- GaO<sub>3</sub>Sc (space group R32, rhombohedral), at 16 GPa: PBEsol+D3(BJ) volume 9.8 Å³ per atom
- AlS<sub>4</sub>V (space group P-6m2, hexagonal): PBE+D3(BJ) volume 16.9 Å³ per atom
- ordered Ta<sub>1.5</sub>Nb<sub>0.5</sub>O<sub>5</sub> (space group Pm, monoclinic): MACE-MPA-0 (machine-learned potential) (remark: doubtful) volume 14.3 Å³ per atom
- ordered GaP<sub>0.5</sub>As<sub>0.5</sub> (space group P3m1, trigonal): DFT (PBEsol) volume 21.3 Å³ per atom
- ordered Hf<sub>0.5</sub>Ti<sub>0.5</sub> (space group Cmmm, orthorhombic): PET-OMat-S (machine-learned potential) volume 19.8 Å³ per atom
- ordered In<sub>0.5</sub>Ga<sub>0.5</sub>Te (space group P6<sub>3</sub>mc, hexagonal): RPBE+D3 volume 34.0 Å³ per atom
- ordered InP<sub>0.375</sub>As<sub>0.625</sub> (space group Pm, monoclinic), +2% biaxial strain in the (001) plane: GFN1-xTB (tight binding) volume 28.0 Å³ per atom
- zinc-blende CSi: r2SCAN+D3(BJ) volume 10.2 Å³ per atom [measured: volume 10.35 Å³/atom (diffraction)]
- ordered Sn<sub>0.5</sub>Ge<sub>0.25</sub>Si<sub>0.25</sub> (space group Pmm2, orthorhombic): revTPSS volume 27.4 Å³ per atom
- Cu<sub>3</sub>In<sub>2</sub>O<sub>6</sub>Sc (space group C2/m, monoclinic), +1.2% biaxial strain in the (001) plane: DFT (PBEsol) volume 13.6 Å³ per atom
- F<sub>2</sub>MnO<sub>2</sub>Sb (space group C2/c, monoclinic): PBE+U volume 13.9 Å³ per atom
- In2B3N3P2 (space group Cm): PET-OMat-S (machine-learned potential) volume 11.9 Å³ per atom
- S<sub>4</sub>SnW (space group I-4, tetragonal): DFT (PBE) volume 33.3 Å³ per atom
- Br<sub>6</sub>KNa<sub>2</sub>Sb (space group P4/m, tetragonal): PET-MAD-S 1.6 (machine-learned potential) volume 36.0 Å³ per atom
- GaAlAs2 (space group Cm), +2% biaxial strain in the (001) plane: PET-OMat-S (machine-learned potential) volume 24.3 Å³ per atom
- MoReSe<sub>4</sub> (space group P-6m2, hexagonal), at 1 GPa: PBE+D3(BJ) volume 19.0 Å³ per atom
- FeMn<sub>7</sub>Ni<sub>8</sub> (space group Fmmm, orthorhombic), -0.5% uniaxial strain along [100]: DFT (PBE) volume 12.3 Å³ per atom
- CHf<sub>2</sub>S<sub>2</sub> (space group I4/mmm, tetragonal): r2SCAN+D3(BJ) volume 20.3 Å³ per atom
- CuAu-ordered In<sub>0.5</sub>Ga<sub>0.5</sub>Sb (space group P-4m2, tetragonal): DFT (PBEsol) volume 31.6 Å³ per atom
- pyrite-type PdS2 (space group Pa-3): revTPSS volume 17.2 Å³ per atom [measured: PdS2 (Pbca): volume 18.99 Å³/atom (diffraction)]
- Pd (space group Fm-3m, cubic): WC volume 14.7 Å³ per atom [measured: volume 14.71 Å³/atom (diffraction)]
- BrH<sub>2</sub>Na<sub>2</sub>Sb (space group Pm, monoclinic): DFT (PBE) volume 22.6 Å³ per atom
- AsGa<sub>2</sub>N (space group Cm, monoclinic): PET-OMAD-S (machine-learned potential) volume 16.1 Å³ per atom
- Ni4In3Al3 (space group P2/m), +2.4% uniaxial strain along [100]: MACE-MPA-0 (machine-learned potential) volume 16.2 Å³ per atom
- Se (space group P3<sub>1</sub>21, trigonal), +1.5% biaxial strain in the (0001) plane: DFT (LDA) volume 23.3 Å³ per atom [measured: unstrained Se (P3121): volume 27.26 Å³/atom (diffraction)]
- Ga<sub>4</sub>N<sub>6</sub>ScY (space group Cm, monoclinic), -1.6% biaxial strain in the (100) plane: DFT (r2SCAN) volume 12.6 Å³ per atom
- ordered ZnIn<sub>0.5</sub>Al<sub>1.5</sub>O<sub>4</sub> (space group R-3m, rhombohedral), at 8 GPa: DFT (r2SCAN) volume 9.9 Å³ per atom
- AlLaO<sub>8</sub>Ta<sub>2</sub> (space group C2, monoclinic): DFT (PBE) volume 13.5 Å³ per atom
- Ag<sub>3</sub>Hg<sub>2</sub>Zr<sub>3</sub> (space group Pmm2, orthorhombic): PET-OMat-S (machine-learned potential) volume 20.6 Å³ per atom
- Br<sub>6</sub>Cs<sub>2</sub>InY (space group Fm-3m, cubic): r2SCAN+SOC volume 41.5 Å³ per atom
- Cu<sub>2</sub>FN (space group P-4m2, tetragonal), +3% biaxial strain in the (001) plane: PET-OMat-S (machine-learned potential) volume 12.3 Å³ per atom
- ordered BaHf<sub>0.5</sub>Zr<sub>0.5</sub>O<sub>3</sub> (space group P4/mmm, tetragonal): DFT (r2SCAN) volume 14.7 Å³ per atom